tetragonal YMgAsO [#129]
functional: DFT (r2SCAN)
orientationally averaged effective hole mass (harmonic average): 0.485 m₀
VRH shear modulus G: 32.59 GPa
aggregate Young's modulus Y (VRH): 85.49 GPa
elastic tensor component C11: 167.3 GPa
elastic tensor component C12: 37.94 GPa

orthorhombic Ag₂Ga₂Se₃S [#42]
functional: PET-MAD-S 1.6 (machine-learned potential)
remark: without LO-TO splitting
top zone-centre optical mode: 361 cm^-1

tetragonal Sr₂Zn₄Ga₃Sn [#115]
functional: DFT (r2SCAN)
V/N: 21 Å^3/atom

monoclinic BePbHgSe₃ [#8]
functional: B3LYP
calculated Eg^dir: 2.463 eV

trigonal Ag₂Cu₇ [#162]
functional: DFT (r2SCAN)
density of states within about 0.2 eV of the Fermi energy: 0.274 states/eV per atom
VRH shear modulus G: 44.95 GPa
aggregate Young's modulus Y (VRH): 122.0 GPa
elastic tensor component C11: 210.5 GPa
elastic tensor component C12: 113.2 GPa
elastic tensor component C13: 101.0 GPa

rhombohedral SnSiC₂ [#160]
functional: hybrid DFT (HSE06)
calculated bandgap: 0.0 eV

tetragonal Ta₆AlGa [#115]
functional: SevenNet-0 (machine-learned potential)
lowest ω_opt(Γ) (< 0 if imaginary): 54.92 cm^-1

Ag2SnCl6 [R-3], -1% biaxial strain in the (0001) plane
functional: DD-PBE0
calculated Eg^dir: 4.029 eV

cubic PtO [#225]
functional: hybrid DFT (HSE06)
density of states within about 0.2 eV of the Fermi energy: 0.440 states/eV per atom
avg. Fermi velocity vF: 10.02 10⁵ m/s

monoclinic Ag₂ZnSiS₂Te₂ [#6]
functional: PET-MAD-S 1.6 (machine-learned potential)
V/N: 25 Å^3/atom

tetragonal Bi₅CN₄ [#87]
functional: r2SCAN-L
remark: doubtful: it relaxed to a cell whose proportions differ from the given one's by over 8%
V/N: 18 Å^3/atom

tetragonal LiHg₂InSe₂S₂ [#81], (001)-plane biaxial strain: -1%
functional: rSCAN
calculated Eg^dir: 0.995 eV

tetragonal ZnV₂O₄ [#141], under an applied pressure of 2 GPa
functional: PET-OMat-S (machine-learned potential)
V/N: 11 Å^3/atom
measured: ZnV2O4 (Fd-3m) at ambient pressure: volume 10.62 Å³/atom (diffraction)

monoclinic In₅GaSe₆ [#8], (001)-plane biaxial strain: +1%
functional: PET-OMAD-S+D3(BJ) (machine-learned potential)
energy difference ΔE with respect to the unstrained lattice: 1.301 meV per atom
direction-averaged in-plane stress σip (positive for tension): 0.802 GPa

trigonal Pd₂In₃ [#164], (101̄0)-plane biaxial strain: -3%, cell clamped out of plane
functional: DFT (r2SCAN)
remark: doubtful
energy difference ΔE with respect to the unstrained lattice: 31.46 meV per atom

orthorhombic Nb₅Pb [#65]
functional: AM05
density of states within about 0.2 eV of the Fermi energy: 0.861 states/eV per atom

Pd7Al3 [C2/m], -0.8% biaxial strain in the (010) plane
functional: hybrid DFT (HSE06)
density of states within about 0.2 eV of the Fermi energy: 0.227 states/eV per atom
energy difference ΔE with respect to the unstrained lattice: 1.304 meV per atom
direction-averaged in-plane stress σip (positive for tension): -1.771 GPa

cubic UNi₄Zn [#216], (001)-plane biaxial strain: +2.4%, cell clamped out of plane
functional: DFT (r2SCAN)
average nearest-neighbor distance ⟨dNN⟩: 2.544 Å
minimum first-shell coordination distance d_min of Ni: 2.402 Å
longest Ni bond length in the first coordination shell: 2.482 Å

Zr2TaTe6 [C2/m]
functional: mBEEF
remark: doubtful: it includes the strain energy of another functional's geometry
E_f: -0.7 eV atom⁻¹

rhombohedral RbIrF₆ [#166]
functional: hybrid DFT (HSE06)
max. atomic spin moment ms: 1.396 Bohr magnetons
median photon energy of the optical transitions: 9.739 eV

orthorhombic LiCu₂TaSeS₃ [#46]
functional: MACE-MPA-0 (machine-learned potential)
E_f: -0.8 eV atom⁻¹

monoclinic NaMg₂AlSeS₃ [#8], (010)-plane biaxial strain: -1%
functional: hybrid DFT (HSE06)
V/N: 23 Å^3/atom

TaZn [P4/nmm]
functional: PET-OMat-S (machine-learned potential)
V/N: 17 Å^3/atom

tetragonal Ti₂Co₃Ni₂Al₃ [#99], +3% [100] uniaxial strain
functional: DFT (r2SCAN)
magnetization M: 0.3 μB/atom

monoclinic Cu₂ZnSnSe₃Te [#8]
functional: DFT (PBEsol)
E_f: -0.3 eV atom⁻¹

tetragonal Pd₂AgCu₃ [#139], I4/mmm site ordering, fraction of unlike pairs = 56%
functional: DFT (r2SCAN)
V/N: 14 Å^3/atom

tetragonal CrFe₂AuN [#123]
functional: LAK
remark: doubtful
V/N: 13 Å^3/atom

Pb5S6 [C2/m]
functional: DFT (r2SCAN)
E_f: -0.5 eV atom⁻¹

tetragonal CsNaPo [#129]
functional: Hartree-Fock
energy at which optical absorption first reaches 10 per micrometre: 7.321 eV
reflectance R at λ = 589 nm: 7.088 %
n(589 nm): 1.726
k at 589 nm: 0.000
n(193 nm): 2.042
k at 193 nm: 0.000

monoclinic AgZnGaSe₃ [#8], uniaxial ε_[010] = +1.5%, ε⊥ = 0
functional: hybrid DFT (HSE06)
calculated Eg^dir: 1.063 eV
energy difference ΔE with respect to the unstrained lattice: 1.494 meV per atom
longitudinal stress in uniaxial tension (+) or compression (−): 1.291 GPa

hexagonal ZrMn₆GaSn₅ [#187]
functional: DFT (PBEsol)
magnetization M: 1.0 μB/atom

MgZr4N5 [I4/m]
functional: MS0
remark: doubtful: it includes the strain energy of another functional's geometry
E_f: -1.7 eV atom⁻¹